First-principles data

hexagonal Lu₃RuGa₂Zn₃ (P-62m, No. 189) was studied in PET-OMat-S (machine-learned potential), where its cell volume per atom equals 19 Å^3/atom.
C14H10 (P21) (at 2 GPa) was studied in r2SCAN+rVV10, where its hole effective mass mh* harmonically averaged over directions equals 1.740 m_e.
Within LDA, cubic Cu₃AsS₄ (P-43m, No. 215) (-1.6% biaxial strain in the (001) plane) is found to have a density of electronic states g(E) within roughly 0.2 eV on either side of the Fermi level of 0.305 states/eV per atom.
C2F6Hg2O6Se2 (P-1) (at 1.5 GPa) was studied in rVV10, where its computed minimum direct energy gap equals 2.470 eV.
Within HSE03, tetragonal TmMn₂Ge₂ (I4/mmm, No. 139) (-1.5% biaxial strain in the (110) plane) is found to have a computed bandgap energy of 0.0 eV.
Within r2SCAN, rhombohedral Ta (R-3m, No. 166) is found to have a density of electronic states g(E) within roughly 0.2 eV on either side of the Fermi level of 1.260 states/eV per atom and a mean magnitude of the group velocity on the Fermi surface of 3.858 10⁵ m/s.
rhombohedral ZrGeO₄ (R-3m, No. 166) was studied in optB86b-vdW, where its cell volume per atom equals 10 Å^3/atom. In experiments on ZrGeO4 (I41/a), the volume is 10.41 Å³/atom (diffraction).
Within rVV10, monoclinic C₇H₆N₂ (P2₁, No. 4) (at 0.5 GPa) is found to have a computed bandgap energy of 3.1 eV.
Within WC, SbNiF6 (R-3) (remark: doubtful: it relaxed to a cell whose proportions differ from the given one's by over 8%) is found to have a magnetization M of 0.2 μB per atom.
Within rVV10, C4N5O3 (P-1) (at 4.5 GPa) is found to have a ρ of 2.329 g/cc, a ⟨dNN⟩ of 1.335 Å and an O-site bond length averaged over the 2 nearest neighbours of 1.385 Å.
cubic BaSrHgPb (F-43m, No. 216) was studied in r2SCAN, where its bulk elastic modulus equals 30 GPa.
Within r2SCAN+D3(BJ), orthorhombic In₃B₃N₄P₂ (Amm2, No. 38) (at 5 GPa) is found to have a length of lattice vector a of 5.079 Å, a lattice parameter b of 2.830 Å, a c of 23.02 Å, a ρ of 4.967 g/cc, a ⟨dNN⟩ of 1.714 Å and a shortest N–X distance (X in the first shell) of 1.372 Å.
Within r2SCAN, triclinic In₃TeSeS₂ (P-1, No. 2) (P-1 order with 80% unlike pairs) is found to have a density of electronic states g(E) within roughly 0.4 eV on either side of the Fermi level of 0.203 states/eV per atom.
Cu2GeS3 (Imm2) (+1% biaxial strain in the (001) plane) was studied in vdW-DF3-opt1, where its density of electronic states g(E) within roughly 0.2 eV on either side of the Fermi level equals 0.107 states/eV per atom.
Within HSE06, Mn3Pt2Fe3 (R-3m) (remark: not the ground state) is found to have a density of electronic states g(E) within roughly 0.2 eV on either side of the Fermi level of 0.250 states/eV per atom, a spin polarization around the Fermi energy of -4.41 % and a highest spin magnetic moment among all atomic sites of 4.381 μ_B.
ZrCo7 (P-6m2) was studied in r2SCAN, where its stiffness matrix element C44 equals 47.19 GPa and its highest spin magnetic moment among all atomic sites equals 1.913 μ_B.